Simulation summary

With PET-MAD-S 1.6 (machine-learned potential), we obtain for ScH2F (No. 123) a formation energy of -1.53 eV/atom.
With mBJ, we obtain for PbSnO2 (P4mm) a calculated minimum direct band gap of 2.346 eV.
With LAK, we obtain for Sr2ScNbO6 (No. 87) (remark: doubtful) an electron effective mass m* of 0.83 m_e.
Calculations on Sb2SeTe2 (No. 160) ((0001) in-plane biaxial strain of -0.8%) with PBE+D3(BJ) yield an atomic volume of 29.3 Å^3/atom. When unstrained Sb2SeTe2 (R-3m) is measured, the volume is 30.32 Å³/atom (302 K, diffraction).
With MACE-MPA-0 (machine-learned potential), we obtain for Pb2SnHgTe4 (No. 139) a formation energy of -0.29 eV/atom.
Calculations on zinc blende Si0.5Ge0.5 (+1.8% [110]/[001] shear strain) with DFT (r2SCAN) yield an E_strained − E_unstrained of 1.661 meV/atom and a shear component of the stress tensor of 1.385 GPa.
Calculations on CaZrPd2Pb (Cmmm) (at 1 GPa) with DFT-PBEsol yield a longest Pb–X distance (X = first-shell neighbor) of 3.511 Å and a relative volume change of -1.098 %.
Calculations on Ti2HfCN2 (No. 156) with PET-OMAD-S (machine-learned potential) yield a lowest zone-center optical phonon frequency (negative if imaginary) of 144.9 cm-1.
Calculations on α-quartz silica (No. 154) ((0001) in-plane biaxial strain of -1.5%) with Tersoff (force field) yield an atomic volume of 13.5 Å^3/atom. As measured, unstrained SiO2 (P3121) has a volume of 12.56 Å³/atom (diffraction).
Calculations on Ag3Au3Sb2 (No. 160) (under 16 GPa) with PET-OMat-S (machine-learned potential) yield an atomic volume of 17.6 Å^3/atom.
Calculations on ScSn2BiO6 (No. 123) with DFT (LDA) yield an atomic volume of 13.7 Å^3/atom.
Calculations on berlinite (AlPO4) (P3121) (+3% uniaxial strain along [11-20]) with PBE0@PBE yield a calculated minimum direct band gap of 8.403 eV.